{"formula": "ordered CdS₀.₈Te₀.₂", "sg": "P3m1", "case": "with the lattice vectors of Hg₅S₄Te", "xc": "MACE-MPA-0 (machine-learned potential)", "remark": "without LO-TO splitting", "highest Γ-point phonon frequency [cm-1]": 259}
{"formula": "Hf₂NiTi", "sg": "P4mm", "xc": "r2SCAN", "ρλ perpendicular to the c-axis [10⁻¹⁶ Ω m²]": 11.06, "ρλ along the c-axis [10⁻¹⁶ Ω m²]": 12.19}
{"formula": "Heusler Co₂GaMn", "xc": "HSE12", "remark": "doubtful; without LO-TO splitting", "highest Γ-point phonon frequency [cm-1]": 250, "experimental value": "Co2GaMn (Fm-3m): highest zone-centre phonon = 260 cm⁻¹ (film, room-temperature infrared reflectance and transmittance)"}
{"formula": "TiRhAs", "sg": "F-43m", "case": "+2% uniaxial strain along [111]", "xc": "LAK", "strain energy [meV atom⁻¹]": 3.598, "applied uniaxial stress (σ > 0 for tension) [GPa]": 3.504}
{"formula": "molybdenum monoarsenide", "sg": "P6̄m2", "xc": "r2SCAN", "cell length a [Å]": 3.350, "c-axis length [Å]": 3.323, "mass density [g/cc]": 8.787, "⟨d_NN⟩ [Å]": 2.550, "shortest bond length from As to its first coordination sphere [Å]": 2.550, "longest As bond length in the first coordination shell [Å]": 2.550}
{"formula": "Ga2SbP", "sg": "P-4m2", "xc": "RPA@r²SCAN", "enthalpy of mixing ΔH_mix from the F4̄3m end members GaP and GaSb [meV atom⁻¹]": 76.67}
{"formula": "HfO₄Pb", "sg": "Pmmm", "xc": "mBEEF", "volume [A^3/atom]": 13.2}
{"formula": "ZrSn2Se4Te2", "sg": "P3m1", "case": "-0.75% biaxial strain in the (0001) plane", "xc": "r²SCAN+D3(BJ)", "cell length a [Å]": 3.858, "c-axis length [Å]": 19.33, "mass density [g/cc]": 5.998, "⟨d_NN⟩ [Å]": 2.753, "shortest bond length from Se to its first coordination sphere [Å]": 2.679, "longest Se bond length in the first coordination shell [Å]": 2.725}
{"formula": "ordered CsK₀.₅Rb₀.₅O₂Cl", "sg": "Cm", "xc": "r²SCAN+D4", "ΔE_f [eV atom⁻¹]": -1.37}
{"formula": "Ga₇P₄Sb₃", "sg": "R3m", "xc": "HSE06", "remark": "doubtful: the gap is so narrow that the bands may be inverted", "m_h* (harmonic average over directions) [m_0]": 0.149}
{"formula": "HfO₆TaV", "sg": "P4₂nm", "xc": "PET-OMat-S (machine-learned potential)", "volume [A^3/atom]": 11.9}
{"formula": "IrSiY₂", "sg": "Amm2", "case": "+1% strain applied along the [001] axis", "xc": "HSE06", "remark": "without LO-TO splitting", "highest Γ-point phonon frequency [cm-1]": 335}
{"formula": "ordered Ta₁.₇₅Nb₀.₂₅Pt", "sg": "I4mm", "xc": "PBEsol", "isotropic aggregate V_P [km/s]": 4.385, "transverse acoustic velocity v_T in polycrystalline form [km/s]": 2.122, "Debye temperature Θ_D from the average sound velocity [K]": 277.1}
{"formula": "digallium pentatelluride", "sg": "C2/m", "xc": "SevenNet-0+D3(BJ) (machine-learned potential)", "Voigt–Reuss–Hill shear modulus [GPa]": 9.37, "polycrystalline Young's modulus (Hill) [GPa]": 24.78, "VRH Poisson's ratio": 0.322}
{"formula": "CuZrP2", "sg": "P4/nmm", "xc": "PBEsol", "electron-phonon resistivity at 300 K [micro-ohm cm]": 25.1}
{"formula": "CaRhSn", "sg": "P4/nmm", "xc": "PBEsol", "remark": "without LO-TO splitting", "highest Γ-point phonon frequency [cm-1]": 212}